DFT results

Formula & Space group & System & measured & Method & Remark & Computed E_gap [eV] \\
\hline
Nb3In & Cmmm & - & Nb3In (Pm-3n): band gap = 0 eV (a metal, no gap) & rev-vdW-DF2 & - & 0.0 \\
ZrNbRuC & P-6m2 & - & - & r²SCAN+SOC & - & 0.0 \\
NiAs-type CrSe & - & - & - & BEEF-vdW & not the ground state & 0.0 \\
LiZnPSe4 & I-4 & - & - & DFT-HSE06 & - & 2.7 \\
orthorhombic ZrSi2C3 & Pmm2 & - & - & mBJ & - & 0.8 \\
wurtzite BP & - & - & BP (F-43m): band gap = 2.02 eV & r²SCAN+D3(BJ) & - & 1.1 \\
orthorhombic PdPtZr2 & Cmmm & - & - & LDA (VWN) & - & 0.0 \\
monoclinic ZnBr3 & C2 & on the lattice of CdBr3 & - & HSE12 & doubtful: it relaxed to a cell whose proportions differ from the given one's by over 8% & 4.0 \\
orthorhombic FeN2 & Pnnm & on the lattice of RuN2 & - & DFT-HSE06 & - & 0.0 \\
MgH4O2Br2 & C2/m & on the lattice of MgH4O2I2 & - & DFT-r2SCAN & - & 4.6 \\
rock-salt ZrN & - & +6.75% shear strain between [001] and [110] & unstrained ZrN (NaCl type, Fm-3m): band gap = 0 eV (a metal, no gap) & rVV10 & - & 0.0 \\
rhombohedral CuCN & R3m & - & - & revM06 & - & 6.1 \\
rhombohedral SrBaTe2O6 & R-3 & - & - & DFT-PBEsol & - & 3.5 \\
Ru2AlGe & P4/mmm & - & - & WC & - & 0.0 \\
orthorhombic CuNiRhTi & Pmmm & - & - & DFT-HSE06 & - & 0.0 \\
Mg3ZnCd & Imm2 & at 2 GPa & - & HSEsol & - & 0.0 \\
tetragonal GaIn5S8 & I-4 & at 8 GPa & - & DFT (LDA) & - & 0.0 \\
monoclinic Cd2Si2P3As & C2 & on the lattice of Mg2Si2P3As & - & DFT-HSE06 & - & 1.7 \\
InSbGeTe4 & R3m & +2% biaxial strain in the (0001) plane & - & r²SCAN+rVV10 & - & 0.3 \\
2H-CuScO2 & - & +1.12% shear strain between [0001] and [11-20] & unstrained CuScO2 (phase not stated): optical gap = 3.3 eV & DFT-r2SCAN & - & 2.6 \\
rhombohedral Ir3CoSb4S4 & R3 & - & - & r²SCAN+rVV10 & - & 1.2 \\
GaAl2Sb3 & Imm2 & - & - & GW (G0W0 from r²SCAN) & - & 1.5 \\
cubic GaLiGe & F-43m & on the lattice of LiAlGe & - & DFT-PBEsol & - & 0.0 \\
trigonal PbClI & P3m1 & - & - & DFT-HSE06 & - & 3.4 \\
tetragonal AgSr2LiO4 & P4/mmm & - & - & DFT-PBEsol & - & 0.8 \\
rhombohedral MgLiP & R-3m & - & MgLiP (F-43m): band gap = 2.43 eV (optical) & DFT (LDA) & - & 1.4 \\
cubic Rh2LiGe & Fm-3m & - & - & DFT-HSE06 & - & 0.0 \\
monoclinic Zn4Au4AgMgBa2 & C2/m & - & - & HISS & - & 0.0 \\
orthorhombic GaInO3 & Cmc21 & -1.5% uniaxial strain along [100] & unstrained GaInO3 (β-Ga2O3 type, C2/m): band gap = 3.3 eV (approximate) & HSE06+D3(BJ) & - & 3.5 \\
tetragonal InBN2 & P-4m2 & +0.75% biaxial strain in the (110) plane & - & TPSSh & - & 1.4 \\
monoclinic Ca3SrGe4 & Cm & -2% uniaxial strain along [100] & - & DFT-HSE06 & - & 0.0 \\
cotunnite-type PbBr2 & Pnma & - & optical gap = 3.93 eV (8 K, two-photon excitation spectroscopy) & DFT-PBEsol & - & 3.0 \\